Calculated properties

With MACE-MPA-0 (machine-learned potential), we obtain for rhombohedral LaY2ScO6 in R3 a second-order elastic constant C44 of 59.35 GPa, a Voigt-Reuss-Hill Poisson ratio ν_VRH of 0.298, a polycrystalline longitudinal sound velocity of 6.337 km/s, a transverse elastic wave velocity in the polycrystal of 3.401 km/s and a θD from the mean sound velocity of 462.4 K.

Calculations on trigonal magnesium bismuthide with SevenNet-0 (machine-learned potential) yield a second-order elastic constant C44 of 13.75 GPa, a Voigt-Reuss-Hill Poisson ratio ν_VRH of 0.349, a polycrystalline longitudinal sound velocity of 2.719 km/s, a transverse elastic wave velocity in the polycrystal of 1.311 km/s and a θD from the mean sound velocity of 142.6 K. Measurements on it find a longitudinal speed of sound of 3.12 km/s (polycrystal, resonant ultrasound spectroscopy), a transverse speed of sound of 1.52 km/s and a Debye temperature of 175 K (single crystal, calorimetric, T^3 term of low-temperature heat capacity).

With PET-OMAD-S (machine-learned potential), we obtain for rhombohedral TiVMoC2 in R3m a second-order elastic constant C44 of 73.05 GPa, a Voigt-Reuss-Hill Poisson ratio ν_VRH of 0.305, a polycrystalline longitudinal sound velocity of 7.403 km/s, a transverse elastic wave velocity in the polycrystal of 3.922 km/s and a θD from the mean sound velocity of 588.8 K.

Calculations on tetragonal In2PSb in P-4m2 with MACE-MPA-0 (machine-learned potential) yield a second-order elastic constant C44 of 26.68 GPa, a Voigt-Reuss-Hill Poisson ratio ν_VRH of 0.328, a Vickers hardness (empirical model) of 2.876 GPa, a polycrystalline longitudinal sound velocity of 3.828 km/s, a transverse elastic wave velocity in the polycrystal of 1.935 km/s and a θD from the mean sound velocity of 205.1 K.

Calculations on tetragonal Ti2WN3 in I4/mmm with PET-OMAD-S (machine-learned potential) yield a second-order elastic constant C44 of 76.18 GPa, a Voigt-Reuss-Hill Poisson ratio ν_VRH of 0.319, a polycrystalline longitudinal sound velocity of 7.075 km/s, a transverse elastic wave velocity in the polycrystal of 3.650 km/s and a θD from the mean sound velocity of 574.0 K.

With MACE-MPA-0 (machine-learned potential), we obtain for rhombohedral HfTiC in R3m a second-order elastic constant C44 of 37.14 GPa, a Voigt-Reuss-Hill Poisson ratio ν_VRH of 0.309, a polycrystalline longitudinal sound velocity of 5.031 km/s, a transverse elastic wave velocity in the polycrystal of 2.647 km/s and a θD from the mean sound velocity of 359.5 K.

Calculations on Hg3S2Se in P3m1 with LDA (remark: doubtful) yield a second-order elastic constant C44 of 13.07 GPa, a Voigt-Reuss-Hill Poisson ratio ν_VRH of 0.393, a polycrystalline longitudinal sound velocity of 3.214 km/s, a transverse elastic wave velocity in the polycrystal of 1.352 km/s and a θD from the mean sound velocity of 154.1 K.

With GGA-PBEsol, we obtain for trigonal In5GaP5Sb in P3m1 (lattice parameters set to In5GaAs5Sb values) a second-order elastic constant C44 of 24.27 GPa, a Voigt-Reuss-Hill Poisson ratio ν_VRH of 0.213, a polycrystalline longitudinal sound velocity of 4.154 km/s, a transverse elastic wave velocity in the polycrystal of 2.507 km/s and a θD from the mean sound velocity of 270.8 K.